Simulation summary

Crystal; Space group; System; Theory; Remark; Result; measured
BiTeF; P63mc, #186; biaxial ε∥ = +2%, (0001) plane; DFT-LDA; doubtful; "direction-averaged optical dielectric constant 9.578; n_avg (long-wavelength limit, mean over directions) 3.095"; -
Mg2HfO4; Fd-3m, #227; -; GGA-PBEsol; without LO-TO splitting; maximum zone-center phonon frequency (no LO-TO splitting) 777 cm⁻¹; -
Xe (xenon); P63/mmc, #194; P = 3 GPa; HSE06+D3; -; computed bandgap energy 7.61 eV; Xe (solid, Fm-3m) at ambient pressure: band gap = 9.33 eV
Ti6RuAlC4; P-6m2, #187; -; r²SCAN; -; DOS near EF (about ±0.4 eV) 0.370 states/eV per atom; -
K2YScTe4; P2/m, #10; -; rSCAN; doubtful: it includes the strain energy of another functional's geometry; formation energy from the elements -1.56 eV atom⁻¹; -
Ca2IrNi; R3m, #160; -; HSE06+D3(BJ); -; "DOS near EF (about ±0.2 eV) 0.511 states/eV per atom; near-EF spin polarization -25.74 %; largest atomic spin magnetic moment 0.136 μB"; -
AgI (silver(I) iodide); Cmme, #67; -; SCAN0; -; computed Eg^dir 4.195 eV; AgI (P63mc): band gap = 2.8 eV
ReO3-type scandium trifluoride; -; -; r²SCAN; -; frequency of the highest optical mode at Γ in the computed cell 643.9 cm⁻¹; -
Li2Al; C2/m, #12; -; r²SCAN; -; cell volume per atom 17.0 A^3/atom; -
Tl4AgBr3I2; C2/m; -; GGA-PBEsol; -; "directionally averaged hole effective mass (harmonic mean) 0.857 mₑ; Voigt–Reuss–Hill shear modulus 6.59 GPa; E_VRH 17.41 GPa; Voigt-Reuss-Hill Poisson ratio ν_VRH 0.321; polycrystalline longitudinal elastic wave velocity vl 1.908 km s⁻¹"; -
Ge3SiO8; Cmmm; -; r²SCAN; -; "crystal density 5.788 g/cm^3; average nearest-neighbor distance 1.828 Å; cell length a 6.149 Å; unit cell dimension b 6.169 Å; unit cell dimension c 5.656 Å; Ge-site bond length averaged over the 6 nearest neighbours 1.884 Å"; -
W3VCN; Imm2, #44; biaxial ε∥ = -3%, (010) plane; r²SCAN; -; cell volume per atom 11.2 A^3/atom; -
NiAs-type magnesium telluride; -; biaxial ε∥ = -3%, (11-20) plane; r²SCAN; -; "E_strain 14.68 meV/atom; direction-averaged in-plane stress σip (positive for tension) -3.044 GPa"; -
Mg4TiAg; P4/mmm; -; AM05+SOC; -; DOS near EF (about ±0.2 eV) 0.650 states/eV per atom; -
Ta4NiAl; I422, #97; -; MACE-MPA-0 (machine-learned potential); -; "stiffness matrix element C44 53.64 GPa; Voigt-Reuss-Hill Poisson ratio ν_VRH 0.360; polycrystalline longitudinal elastic wave velocity vl 4.638 km s⁻¹; isotropic aggregate VS 2.171 km s⁻¹; Debye temperature ΘD from the average sound velocity 285.7 K"; -
AcAgOS; P4/nmm, #129; -; GGA-PBEsol; -; formation energy from the elements -2.04 eV atom⁻¹; -
Ag3PtCu2Al2; Fmmm; -; EAM (force field); doubtful: it relaxed to a cell whose proportions differ from the given one's by over 8%; "isotropic aggregate VS 2.190 km s⁻¹; Debye temperature ΘD from the average sound velocity 295.0 K"; -
Ta2CoAl3; R-3m; -0.5% uniaxial strain along [11-20]; EAM (force field); doubtful: it relaxed to a cell whose proportions differ from the given one's by over 8%; min. optical phonon freq. at Γ (imag. as negative) -50.11 cm⁻¹; -
Bi2SiO5; Cmc21; -3% uniaxial strain along [100]; r²SCAN; -; "maximum first-shell bond length around silicon 1.668 Å; mean strain normal to the load axis 0.781 %"; -
SrAgLaIn; P4mm, #99; in the SrMgLaIn lattice; optB88-vdW; -; DOS near EF (about ±0.2 eV) 0.849 states/eV per atom; -
Ni3Si (trinickel silicide); P63/mmc, #194; -; WC; -; computed bandgap energy 0.00 eV; Ni3Si (Pm-3m): band gap = 0 eV (metallic, no gap)
SiP; C2/m; +3% uniaxial strain along [010], other dimensions held; r2SCAN+D3(BJ); -; "E_strain 9.602 meV/atom; uniaxial stress (+ tensile, − compressive) 4.868 GPa"; -
AgAl7; Cmmm, #65; -; HISS; -; DOS near EF (about ±0.2 eV) 0.275 states/eV per atom; -
AlB4N5; Imm2, #44; +2% (001) biaxial strain, out-of-plane dimension fixed; GGA-PBEsol; -; "E_strain 12.42 meV/atom; direction-averaged in-plane stress σip (positive for tension) 14.72 GPa"; -
Sc2Co3Ga; R-3m; at 5 GPa; r²SCAN; without LO-TO splitting; maximum zone-center phonon frequency (no LO-TO splitting) 364 cm⁻¹; -
MoFe2Al; Fm-3m, #225; -; r²SCAN; "not the ground state; doubtful"; "DOS near EF (about ±0.2 eV) 1.005 states/eV per atom; Fermi velocity averaged over the Fermi surface 2.471 10⁵ m/s; near-EF spin polarization -56.68 %; largest atomic spin magnetic moment 2.165 μB"; -
TaRu5Si4; P4/mmm, #123; biaxial ε∥ = -1.5%, (110) plane; r2SCAN+SOC; -; cell volume per atom 12.8 A^3/atom; -
IrGaGe; F-43m; -; r²SCAN; -; min. optical phonon freq. at Γ (imag. as negative) 159.6 cm⁻¹; -
YCu4Al; F-43m, #216; -; DFT-LDA; -; DOS near EF (about ±0.2 eV) 0.148 states/eV per atom; -
Ti2W2C3; C2/m; -; MACE-MPA-0 (machine-learned potential); -; formation energy from the elements -0.56 eV atom⁻¹; -
K2TlPO4; Imm2, #44; -; AM05; -; "direction-averaged optical dielectric constant 3.171; n_avg (long-wavelength limit, mean over directions) 1.781"; -
Ca2Mg4Te5S; C2/m, #12; -; GGA-PBEsol; doubtful; "direction-averaged optical dielectric constant 7.757; n_avg (long-wavelength limit, mean over directions) 2.785"; -